First-principles data

- C16H12ClNO2S (space group Cc): hybrid DFT (HSE06) theoretical band gap 2.13 eV
- RbLi2(IO3)3 (space group P21/c): hybrid DFT (HSE06) theoretical band gap 5.28 eV
- C4H10Cl4S2Te (space group P2_1): hybrid DFT (HSE06) theoretical band gap 3.13 eV
- Pd7 Sn1 Te2 (space group I4/mmm): hybrid DFT (HSE06) theoretical band gap 0.00 eV
- Br1 Lu1 O3 Ti1 (space group C2/m): hybrid DFT (HSE06) theoretical band gap 4.17 eV
- Al(SO4)(OH)·3H2O (space group P-1): hybrid DFT (HSE06) theoretical band gap 7.65 eV
- K5 Nb1 P4 Sr1 (space group Cc): hybrid DFT (HSE06) theoretical band gap 1.96 eV
- O3 Rb1 V1 (space group Pbcm): GW (G0W0 from r²SCAN) theoretical band gap 5.64 eV; vs experimental value: band gap = 3.1 eV (powder, 295 K, diffuse reflectance)
- Ce1 Cs3 Pm2 S6 (space group C2/m): hybrid DFT (HSE06) (remark: 4f levels left out) theoretical band gap 2.75 eV
- As2 La1 Sb1 (space group Cm): r²SCAN+rVV10 theoretical band gap 0.00 eV
- As1 Ba2 Li2 P1 (space group P-6m2): hybrid DFT (HSE06) theoretical band gap 1.61 eV
- C10H16N6O4S (space group P-1): hybrid DFT (HSE06) theoretical band gap 4.97 eV
- H1 Li3 Se1 (space group Pm-3m): hybrid DFT (HSE06) theoretical band gap 4.42 eV
- K3PaU2O9 (space group P-3m1): hybrid DFT (HSE06) theoretical band gap 3.90 eV
- Cr2 Li3 O6 V1 (space group C2/m): hybrid DFT (HSE06) theoretical band gap 3.00 eV
- As2 Cs2 O9 U1 (space group Pmmn): hybrid DFT (HSE06) theoretical band gap 4.69 eV
- Sr2PbTiO6 (space group P21/c): hybrid DFT (HSE06) theoretical band gap 3.22 eV
- olivine LiMnAsO4: hybrid DFT (HSE06) theoretical band gap 3.76 eV
- Al1 F6 Fr1 Mn1 (space group Imma): r²SCAN+U theoretical band gap 4.32 eV
- Am2 Ce3 O10 (space group C2/m): DFT (r2SCAN) theoretical band gap 0.72 eV
- Ga3 In1 Sn1 (space group P-1): hybrid DFT (HSE06) theoretical band gap 0.00 eV
- Li1 Mn1 O4 Pb1 (space group Imma): r²SCAN+U theoretical band gap 0.90 eV
- O4 Yb1 Zn3 (space group Cmmm): hybrid DFT (HSE06) theoretical band gap 0.00 eV
- O6 Pd3 Zn1 (space group Cmmm): hybrid DFT (HSE06) theoretical band gap 1.09 eV
- Ca2Ru2O7 (space group Fd-3m): hybrid DFT (HSE06) theoretical band gap 0.84 eV
- H1 Na3 Po1 (space group Pm-3m): hybrid DFT (HSE06) theoretical band gap 2.73 eV
- Cr1 Mg1 Zr1 (space group P4/nmm): DFT (r2SCAN) theoretical band gap 0.00 eV
- HfZr3N (space group Pm-3m): DFT (r2SCAN) theoretical band gap 0.00 eV
- F3 O1 V1 (space group P2_1/c): r²SCAN+rVV10 theoretical band gap 3.76 eV
- Gd1 O9 Ta3 (space group P2_1/m): hybrid DFT (HSE06) theoretical band gap 4.88 eV
- Cs3 I5 Li2 (space group Imm2): r²SCAN+rVV10 theoretical band gap 4.41 eV
- Fe3Ni6Al (space group P21/m): DFT (r2SCAN) theoretical band gap 0.00 eV